{"formula": "Ba2O6TiZr", "sg": "P4/mmm, #123", "case": "+3% equibiaxial strain in (001)", "xc": "DFT (PBEsol)", "atomic volume [A^3/atom]": 14.3}
{"formula": "BiGeMg10", "sg": "C2, #5", "xc": "SevenNet-0 (machine-learned potential)", "atomic volume [A^3/atom]": 22.9}
{"formula": "Ga2Lu3Mn3Si", "sg": "P-6, #174", "case": "-2% equibiaxial strain in (0001)", "xc": "DFT (PBEsol)", "atomic volume [A^3/atom]": 16.9, "measured": "unstrained Ga2Lu3Mn3Si (P-62m): volume = 18.78 Å³/atom (diffraction)"}
{"formula": "Ge3Ni8Si5", "sg": "Cm, #8", "xc": "DFT (PBEsol)", "atomic volume [A^3/atom]": 12.3}
{"formula": "GeAs2S2Te2", "sg": "Imm2", "xc": "MACE-MPA-0 (machine-learned potential)", "atomic volume [A^3/atom]": 25.4}
{"formula": "cubic tungstic oxide", "xc": "PET-OMAD-S (machine-learned potential)", "atomic volume [A^3/atom]": 13.8, "measured": "WO3 (P21/c): volume = 13.22 Å³/atom (diffraction)"}
{"formula": "hexagonal close-packed aluminium", "xc": "rSCAN", "atomic volume [A^3/atom]": 16.1, "measured": "Al (Fm-3m): volume = 16.41 Å³/atom (diffraction)"}
{"formula": "ZrMoCN", "sg": "P3m1", "case": "+1.5% uniaxial strain along [0001]", "xc": "r2SCAN meta-GGA", "atomic volume [A^3/atom]": 11.7}
{"formula": "tetragonal cuprous mercuric iodide", "case": "-1.2% equibiaxial strain in (100)", "xc": "GFN1-xTB (tight binding)", "atomic volume [A^3/atom]": 33.1, "measured": "unstrained Cu2HgI4 (I-42m): volume = 32.45 Å³/atom (diffraction)"}
{"formula": "BGaP2", "sg": "P3m1, #156", "xc": "PET-OMat-S (machine-learned potential)", "atomic volume [A^3/atom]": 16.0}
{"formula": "Co2Ag2Al3", "sg": "Cm", "case": "+1% uniaxial strain along [001]", "xc": "EAM (force field)", "remark": "doubtful: it relaxed to a cell whose proportions differ from the given one's by over 8%", "atomic volume [A^3/atom]": 15.2}
{"formula": "α-Al2O3", "sg": "R-3c", "xc": "r2SCAN meta-GGA", "atomic volume [A^3/atom]": 8.5, "measured": "volume = 8.50 Å³/atom (diffraction)"}